First-principles data

AlInN2 (P-4m2); HSEsol (remark: doubtful: it includes the strain energy of another functional's geometry); ΔH_mix relative to AlN (F-43m) and InN (F-43m) 57.08 meV/atom
MoSiC2 (P3m1), (11-20) face, film 6.2 angstroms in thickness; DFT (r2SCAN); surface energy γ 1.99 J/m^2
Sc2GaAl3N6 (C2/m); DFT-PBE; ΔH_f -1.16 eV/atom
Ta2TeSe2S (P3m1); LDA (VWN); mean density of states in a window of roughly ±0.4 eV centred on E_F 0.533 states/eV per atom
AuIn2Sn2 (Fmm2), (010) face, film 4.9 angstroms in thickness; DFT-PBE; mean density of states in a window of roughly ±0.2 eV centred on E_F 0.499 states/eV per atom
AgNiSn2 (P-3m1), (10-10) face, film 3.6 angstroms in thickness; WC (remark: doubtful: it includes the strain energy of another functional's geometry); surface energy γ 0.90 J/m^2
Sn3SiGe4 (P-43m); DFT (LDA); V/N 25.8 Å^3/atom
fcc Al; DFT-PBE; cell length a 4.038 Å; calculated density 2.722 g/cc; mean nearest-neighbor separation 2.855 Å; smallest interatomic separation 2.855 Å; vs lab value: a = 4.05 Å, density = 2.699 g/cm³ (298 K, hard drawn)
C38-type MnAlGe, (100) face, film 9.6 angstroms in thickness; DFT (r2SCAN); net magnetization 0.91 Bohr magnetons per atom
WMo2 (Fmmm), (001) face, film 13.4 angstroms in thickness; EAM (force field); surface energy γ 2.06 J/m^2
HfZrS2Se2 (P3m1), As substituting for S (next to 3 Hf), under +1% of biaxial strain in the (0001) plane, 1 in 8; r²SCAN+rVV10 (remark: doubtful); total magnetization of the cell 0.222 μ_B; highest spin magnetic moment among all atomic sites 0.041 μ_B
NbV3S4Se4, 2D sheet; DFT-PBE (remark: doubtful); net magnetization 0.25 Bohr magnetons per atom
Hf2TiN3 (Immm), (010) face, film 8.9 angstroms in thickness; DFT-PBE; surface energy γ 1.46 J/m^2
CdTe, thin (10-10)-oriented layer, thickness ≈ 12 Å, Se substituted for the outermost Te; DFT-PBE; ionisation energy 5.53 eV
Al2PAs (R3m), (11-20) face, film 5.9 angstroms in thickness; MACE-MPA-0 (machine-learned potential); surface energy γ 0.71 J/m^2
WVS2Se2 (P3m1); rev-vdW-DF2; mean density of states in a window of roughly ±0.4 eV centred on E_F 0.323 states/eV per atom; spin polarization near the Fermi level -18.35 %; highest spin magnetic moment among all atomic sites 0.711 μ_B
Al2In2PAs2Sb (Pmm2); DFT-PBE; B_0 56 GPa
Ge3Si (P-6m2), neutral Si vacancy, 32-atom cell; vdW-DF-cx; computed E_LUMO − E_HOMO 0.000 eV
TaC (P6_3mc), neutral tantalum vacancy (site 1 of 3), 36-site supercell, μ_Ta at the Ta-rich limit; DFT-PBEsol; E_form 4.48 eV
galena (PbS) (Fm-3m); DFT-PBE; V/N 27.4 Å^3/atom; vs lab value: volume = 26.06 Å³/atom (250 K, diffraction)
LiTiO2 (P4/mmm), (110) face, film 6.3 angstroms in thickness; DFT-PBE; computed energy gap 0.00 eV
TiMnZnPb (Pmm2); DFT-PBEsol; ΔH_f 0.19 eV/atom
willemite-II Si3N4, carbon substitutional on nitrogen, 1-in-16 replacement; DFT-PBE; total magnetization of the cell 1 μ_B; highest spin magnetic moment among all atomic sites 0.702 μ_B
ZrNbCN (R3m); revTPSS; mean density of states in a window of roughly ±0.4 eV centred on E_F 0.320 states/eV per atom